Simulation summary

crystal  space group  system  experiment  theory  remark  result
GeSi₂O₆  C2, monoclinic  indium substituting for silicon, on 1 of 8 sublattice sites  -  PBE  -  unit-cell edge length a 8.931 Å; b-axis lattice constant 5.107 Å; lattice parameter c 5.601 Å; average distance from the impurity site to the 4 nearest atoms 2.035 Å; ΔV_atom/V_atom 4.031 %
SnGeS2Se2  C2/m  sheet, 1 layer  -  r2SCAN+D3(BJ)  -  cleaving energy 0.3 J/m²
ordered InTe₀.₂₅Se₀.₅S₀.₂₅  P3m1, trigonal  neutral indium vacancy defect (site 1 of 4), supercell of 32 atoms  -  WC  doubtful  net μ_spin per cell 0.215 μ_B; maximum local spin moment 0.023 μ_B
SnMn₃  P6₃/mmc, hexagonal  (0001) surface plane, 4.2 Å thick film  -  PBEsol  doubtful  net spin moment 2.1 Bohr magnetons per atom
MgZnSe2  R-3m  Br substituting for Se, 1 in 26  -  r²SCAN  -  computed maximum bandgap in the neighbourhood of the Fermi energy 0.941 eV; computed occupied-unoccupied gap 0.000 eV
ordered Sn₀.₅Si₀.₅O₂  P2₁, monoclinic  -  -  MACE-MPA-0+D3(BJ) (machine-learned potential)  -  compression modulus 29 GPa
fluorite-type CoSi2  Fm-3m  (311) surface, 9.6 Å film  -  RPBE  -  electronic density of states near the Fermi level (within about 0.2 eV) 0.517 states/eV per atom
Bi₅SbTe₃Se₆  -  isolated sheet  -  PBEsol+D3  doubtful  ionization potential 5.4 eV
tungsten (W)  -  (110) surface plane, 6.7 Å thick film  bulk W (Im-3m): band gap = 0 eV (a metal, no gap)  BLYP+SOC  -  computed bandgap energy 0.0 eV
WMoCuLi₂O₈  P1, triclinic  -  -  PBE0  -  net spin moment 0.1 Bohr magnetons per atom
diamond-cubic Ge  Fd-3m  As substituting for Ge, 3.12% As  -  r²SCAN  -  electronic density of states near the Fermi level (within about 0.4 eV) 0.178 states/eV per atom
Sb4SeTe5  P2/m  sheet, 2 layers  -  RPBE+D3  -  CBM effective mass 0.10 m₀
ordered ZnS₀.₂Se₀.₈  I4̄m2, tetragonal  (100) surface plane, 5.9 Å thick film  -  PBEsol  -  mean nearest-neighbor separation 2.363 Å; vertical distance between the film's topmost and bottommost nuclei 4.310 Å; smallest interatomic separation 2.278 Å
AlGaInAs₃  Imm2, orthorhombic  (010) surface plane, 8.3 Å thick film  -  PBE  -  mean nearest-neighbor separation 2.506 Å; vertical distance between the film's topmost and bottommost nuclei 6.870 Å; smallest interatomic separation 2.445 Å
L10 FeNi  P4/mmm, tetragonal  copper substituting for nickel, 6.25% Cu doping  -  PBEsol  -  electronic density of states near the Fermi level (within about 0.4 eV) 0.802 states/eV per atom; spin polarisation of the electronic states near the Fermi level -31.46 %; net μ_spin per cell 50.2 μ_B; maximum local spin moment 2.542 μ_B
SnHfS₂Se₂  Pm, monoclinic  isolated sheet, thickness 1 layer  -  RPBE  doubtful  workfunction 5.7 eV
InGaPAs  P3m1  Hg substituting for In (next to 1 As and 3 P), 25% Hg  -  LDA  -  computed occupied-unoccupied gap 0.000 eV
CsRb3Br2I2  I4mm  -  -  PBEsol  -  ρ 4.296 g/cm3; mean nearest-neighbor separation 3.649 Å; unit-cell edge length a 6.029 Å; lattice parameter c 17.08 Å; mean nearest-neighbour (NN) distance of cesium for a coordination number of 14 3.954 Å; mean nearest-neighbour (NN) distance of rubidium for a coordination number of 14 3.934 Å
LuLaNa₂O₄  I4̄m2, tetragonal  -  -  PBE  -  mean electronic dielectric constant ε∞ 3.764; mean long-wavelength refractive index 1.940; double refraction (ne − no) 0.033
gallium arsenide (GaAs)  -  (110) surface plane, 6.0 Å thick film  ionisation energy = 5.4 eV (single crystal, (110) face, cleaved surface, photoelectric yield spectra)  r²SCAN  -  ionization potential 5.2 eV
ζ′-GaAg₂  -  (101̄0) surface plane, 20.3 Å thick film  -  MACE-MPA-0 (machine-learned potential)  -  surface energy γ 0.7 J/m²
vanadium disilicide (VSi₂)  -  (001) slab, approximately 10 Å thick  -  rVV10  -  electronic density of states near the Fermi level (within about 0.2 eV) 0.783 states/eV per atom
titanium arsenide (TiAs)  P6₃/mmc, hexagonal  (112̄0) surface plane, 7.3 Å thick film  -  PW91  -  workfunction 4.3 eV
ordered In₀.₅Ga₀.₅AlO₃  R3, rhombohedral  zinc substituting for gallium, on 1 of 4 sublattice sites  -  PET-OMat-S (machine-learned potential)  -  energy of substitution 1.9 eV
Heusler Co2MnGa  Fm-3m  (110) surface, 8.0 Å film  -  PBEsol  doubtful  net spin moment 1.1 Bohr magnetons per atom
LaBi2  Cmce  Y substituting for La, 1 in 8  -  PBEsol  -  energy of substitution 0.4 eV
TiSiC2  R3m  -  -  HSEsol  -  computed bandgap energy 2.0 eV
B₂CSe  R3m, rhombohedral  isolated sheet, thickness 1 layer  -  PBE  doubtful  electron affinity (EA) 3.2 eV
GaAl2N3  Cm  neutral Ga vacancy (site 2 of 2), 24-atom cell, from the pure elements  -  r2SCAN+D3(BJ)  doubtful: it includes the strain energy of another functional's geometry  defect formation energy 7.5 eV
Ga₃In₃Sb₅P  P31m, trigonal  -  -  PET-OMat-S+D3(BJ) (machine-learned potential)  -  Voigt–Reuss–Hill shear modulus 25.04 GPa; Young's modulus E in the Hill approximation 63.88 GPa; highest Gamma-point phonon wavenumber of the calculated cell 328.5 cm-1; InGaSb₂–InGaP₂ mixing energy (P3m1 endmembers as reference) -5.571 meV/atom
HInO₂  Pmn2₁, orthorhombic  (110) surface plane, 13.6 Å thick film  HInO2 (Pmn21): optical gap = 3.7 eV (at an unstated temperature, by diffuse reflectance, on a powder)  r²SCAN  -  computed bandgap energy 2.1 eV
ε-iron monosilicide  -  (001) surface plane, 11.1 Å thick film  bulk FeSi (ε, B20, P213): band gap = 0.06 eV  r²SCAN  doubtful  computed bandgap energy 0.0 eV